Crystal; Symmetry; System; experiment; Functional; Magnetization M [μB per atom]
IrCo; Pm; -3% biaxial strain in the (010) plane; -; PBE; 0.75
NbTi2ZrO8; P-1, triclinic; -; -; PBE; 0.06
sodium manganese dioxide; P-1, triclinic; uniaxial [001] strain of +1%; -; HSE03; 0.00
Al2PtCo; P4/mmm, tetragonal; -1% equibiaxial strain in (001); -; PBE; 0.20
vanadium disulfide; -; 2D slab; -; PBEsol; 0.26
TiV3O6; R3; -; -; PBEsol; 0.12
manganese gallate; Fd-3m, cubic; -; -; PBE+U; 0.00
Ti2SnMnO6; R3, rhombohedral; -; -; PBE; 0.50
Co10Mo2Gd; Immm, orthorhombic; -; Co10Mo2Gd (alloy, I4/mmm): saturation moment per atom = 0.1462 μB (4.2 K, free-powder magnetization extrapolated to zero field); PBE+U; 0.42
VZrHfGeO8; I-4, tetragonal; -; -; PBE; 0.08
PtCoFe6; P4/mmm, tetragonal; +1% equibiaxial strain in (001); -; r²SCAN; 2.40
Zn16Co6FeNb6; Fm-3m, cubic; -; -; PBE; 0.12